{"formula": "K3AsS4", "sg": "Pnma", "xc": "r2SCAN+rVV10", "calculated electronic band gap [eV]": 2.53}
{"formula": "ordered Mg0.25Zn0.75Te", "sg": "P-43m", "xc": "DFT-HSE06", "calculated electronic band gap [eV]": 2.37, "observed": "Mg0.25Zn0.75Te (alloy, F-43m): band gap = 2.4 eV (UV-vis-NIR transmittance)"}
{"formula": "LiBaCl3", "sg": "Cmcm", "xc": "DFT-HSE06", "calculated electronic band gap [eV]": 5.93}
{"formula": "Tl2VOF5", "sg": "Imm2", "xc": "DFT-HSE06", "calculated electronic band gap [eV]": 3.04}
{"formula": "SiF4", "sg": "I-43m", "xc": "HSE06+D3", "calculated electronic band gap [eV]": 10.31}
{"formula": "LiHCO3", "sg": "Cc", "xc": "DD-r2SCANH", "calculated electronic band gap [eV]": 10.59}
{"formula": "RbKMnAl4O9", "sg": "C2/m", "xc": "r2SCAN+U", "calculated electronic band gap [eV]": 2.69}
{"formula": "Cs2CuF6", "sg": "I4/mmm", "xc": "r2SCAN+rVV10", "calculated electronic band gap [eV]": 0.38}